r2SCAN predicts that RbCdCO₃F (P6̄c2, no. 188) has a cell volume per atom of 15 Å³/atom. As measured, it has a volume of 15.23 Å³/atom (293 K, diffraction). rev-vdW-DF2 gives BiSnAsTe (P2₁/m, no. 11) a cell volume per atom of 29 Å³/atom.